Q: What does r2SCAN+rVV10 give for Pb3ZrHf2O9 in Pmm2?
A: The volume is 14.3 Å³ per atom.

Q: What does PET-OMat-S (machine-learned potential) give for BaSrMo2O6 in P4/mmm (+2% isotropic strain within the (110) plane)?
A: The volume is 14.1 Å³ per atom.

Task: estimate the PBEsol result for BaInP in I41md (at a pressure of 1.5 GPa).
Answer: volume 28.0 Å³ per atom

Q: What does PET-OMat-S (machine-learned potential) give for TaSiCSn in Pmm2?
A: The volume is 17.1 Å³ per atom.

In the lab, HfO2 (Fm-3m) shows a volume of 11.15 Å³/atom (diffraction).
Q: What does PBE give for cubic HfO2 in Fm-3m?
A: The volume is 10.9 Å³ per atom.

When CsF (Fm-3m) at ambient pressure is measured, the volume is 27.11 Å³/atom (diffraction).
Task: estimate the SevenNet-0 (machine-learned potential) result for rock-salt CsF in Fm-3m (at 3 GPa).
Answer: volume 25.4 Å³ per atom

Q: What does PET-OMAD-S (machine-learned potential) give for HfTiO4 in Pmc21 (+1.5% biaxial strain in the (100) plane)?
A: The volume is 18.7 Å³ per atom.

Q: What does r2SCAN give for Mn2Ir4HgGe in R-3m (-3% biaxial strain in the (0001) plane)?
A: The volume is 14.3 Å³ per atom.

Experiment gives PbTiO3 (P4mm) a volume of 12.68 Å³/atom (298 K, diffraction).
Task: estimate the revPBE result for tetragonal lead titanium oxide.
Answer: volume 14.7 Å³ per atom

Q: What does r2SCAN give for Ti7C3N4 in R3m?
A: The volume is 9.8 Å³ per atom.

Q: What does LDA give for InScN2 in P3m1 (at a pressure of 6 GPa)?
A: The volume is 13.9 Å³ per atom.

Q: What does MACE-MPA-0+D3(BJ) (machine-learned potential) give for CSiO4 in C2?
A: The volume is 10.8 Å³ per atom.

Task: estimate the GFN1-xTB (tight binding) result for Bi2Se in P-3m1 (+1.2% [11-20] uniaxial strain) (remark: doubtful: it relaxed to a cell whose proportions differ from the given one's by over 8%).
Answer: volume 29.0 Å³ per atom

Task: estimate the PBEsol result for Ti2GaAl in Cmmm (-0.75% [010] uniaxial strain).
Answer: volume 15.4 Å³ per atom

Q: What does PBEsol give for PdZnAl6 in Pmmm (-1% [100] uniaxial strain)?
A: The volume is 15.4 Å³ per atom.

Task: estimate the MACE-MPA-0 (machine-learned potential) result for SmMn2Si2 in I4/mmm (-3% biaxial strain in the (001) plane).
Answer: volume 15.7 Å³ per atom

Q: What does SevenNet-0 (machine-learned potential) give for LaLu5Al2O12 in Cm?
A: The volume is 12.9 Å³ per atom.

Task: estimate the PBE result for Co4HfZrSi4 in Cmmm.
Answer: volume 13.4 Å³ per atom

Q: What does MACE-MPA-0 (machine-learned potential) give for Ta3V3B8 in Cm (-2.4% isotropic strain within the (001) plane)?
A: The volume is 9.3 Å³ per atom.

In the lab, unstrained CdTe (F-43m) shows a volume of 34.01 Å³/atom (diffraction).
Q: What does Stillinger-Weber (force field) give for zinc-blende CdTe in F-43m (-0.5% biaxial strain in the (110) plane)?
A: The volume is 34.2 Å³ per atom.

Q: What does PBE give for Li6PAs in P-6m2 (+4.5% isotropic strain within the (10-10) plane)?
A: The volume is 16.8 Å³ per atom.

In experiments on PbSnO3 (Fd-3m), the volume is 15.39 Å³/atom (diffraction).
Task: estimate the PBEsol result for cubic perovskite lead metastannate in Pm-3m.
Answer: volume 13.5 Å³ per atom

Task: estimate the PBEsol result for HfZrO4 (HZO) in R-3m (at a pressure of 8 GPa).
Answer: volume 10.4 Å³ per atom

Experimentally, MoO3 (Pnma) has a volume of 12.68 Å³/atom (293 K, diffraction).
Q: What does LDA give for MoO3-II in P21/m?
A: The volume is 11.9 Å³ per atom.